Calculations on hexagonal ordered Ge₀.₅Si₀.₅C in P6₃mc with GGA-PBE yield a bulk modulus of 192 GPa. Calculations on tetragonal Rb₂Mg₂SbBi in P4mm with PET-OMat-S (machine-learned potential) yield a bulk modulus of 18 GPa. With optB88-vdW, we obtain for Li in Im-3m a bulk modulus of 14 GPa. In experiments on it, the bulk modulus is 11.8 GPa (bcc). Calculations on HfTaNb4N6 in P3m1 with MACE-MPA-0 (machine-learned potential) yield a bulk modulus of 377 GPa. With MACE-MPA-0 (machine-learned potential), we obtain for rhombohedral ordered Cd₃As₁.₅Sb₀.₅ in R3̄m a bulk modulus of 41 GPa. Calculations on rhombohedral WVCAs in R3m with PET-OMAD-S (machine-learned potential) yield a bulk modulus of 208 GPa. Calculations on rhombohedral AsPSeTe₂ in R3m with PET-OMAD-S+D3(BJ) (machine-learned potential) yield a bulk modulus of 56 GPa. With LDA, we obtain for diamond cubic tin a bulk modulus of 46 GPa. In the lab, it shows a bulk modulus of 42.6 GPa (α (diamond cubic)). With GGA-PBE, we obtain for CuAu-ordered GaAs₀.₅Sb₀.₅ (lattice fixed to that of Ga₂PSb) a bulk modulus of 68 GPa. Calculations on In6PAs5 in P3m1 with PET-OMAD-S (machine-learned potential) yield a bulk modulus of 55 GPa. Calculations on Zr3Ti4N7 in C2/m with GGA-PBEsol yield a bulk modulus of 274 GPa. With optB88-vdW, we obtain for tetragonal Mg₃SSe₂ in I4̄m2 a bulk modulus of 50 GPa. Calculations on tetragonal MnGe₃Se₃Te in P4/mmm with MACE-MPA-0 (machine-learned potential) (remark: not the ground state) yield a bulk modulus of 61 GPa. With GGA-PBEsol, we obtain for hexagonal Sr₂KAsI₂ in P6̄m2 a bulk modulus of 24 GPa. With GGA-PBEsol, we obtain for CuAu-ordered copper indium sulfide a bulk modulus of 75 GPa. When CuInS2 (chalcopyrite, I-42d) is measured, the bulk modulus is 71.1 GPa. With MACE-MPA-0 (machine-learned potential), we obtain for trigonal ordered CuAl₀.₇₅Ga₀.₂₅O₂ in P3̄m1 a bulk modulus of 159 GPa. With PET-OMat-S+D3(BJ) (machine-learned potential), we obtain for CaCdBr4 in C2/m (on the lattice of CaCdCl4) a bulk modulus of 46 GPa. With GGA-PBE, we obtain for orthorhombic TiW₂NbO₈ (titanium tungsten niobium oxide) in Pmmm a bulk modulus of 249 GPa. With r²SCAN, we obtain for fcc scandium a bulk modulus of 51 GPa. In experiments on Sc (P63/mmc), the bulk modulus is 56.6 GPa (CRC Handbook value). Calculations on tetragonal ordered Sn₀.₁Si₀.₉ in I4̄m2 with GFN1-xTB (tight binding) yield a bulk modulus of 82 GPa. With PET-OMAD-S (machine-learned potential), we obtain for rock-salt zirconium monocarbide in Fm3̄m a bulk modulus of 230 GPa. Experiment gives it a bulk modulus of 220 GPa (single crystal, 298 K). Calculations on tetragonal ordered Cd₀.₅Hg₀.₅Te in P4̄m2 with Stillinger-Weber (force field) yield a bulk modulus of 42 GPa. With PET-OMat-S (machine-learned potential), we obtain for monoclinic Ni₃Sn₂Bi₂ intermetallic in C2/m a bulk modulus of 80 GPa. Calculations on tetragonal Fe₈Co₇Pd intermetallic in P4/mmm with EAM (force field) yield a bulk modulus of 184 GPa. Calculations on rock-salt SnAs in Fm-3m with AM05 yield a bulk modulus of 72 GPa. Calculations on rock-salt indium(III) nitride with LDA yield a bulk modulus of 189 GPa. In experiments on it, the bulk modulus is 163 GPa (rock-salt, high-pressure phase, zero-pressure value, energy-dispersive XRD). Calculations on orthorhombic TeSiO₄ in Cmmm with GGA-PBEsol yield a bulk modulus of 206 GPa. With SevenNet-0 (machine-learned potential), we obtain for tetragonal Hg₃SSe₂ in I4̄m2 a bulk modulus of 44 GPa. Calculations on BaPd2PSb in P4mm with GGA-PBEsol yield a bulk modulus of 62 GPa. With PET-OMAD-S (machine-learned potential), we obtain for trigonal Mg₃Cd₃SSe₅ in P3m1 a bulk modulus of 50 GPa. With rVV10, we obtain for rhombohedral NiO₈ICl in R3 a bulk modulus of 25 GPa. Calculations on monoclinic Pb₂Sr₂As₃Cl₃ in Cm with MACE-MPA-0 (machine-learned potential) yield a bulk modulus of 23 GPa.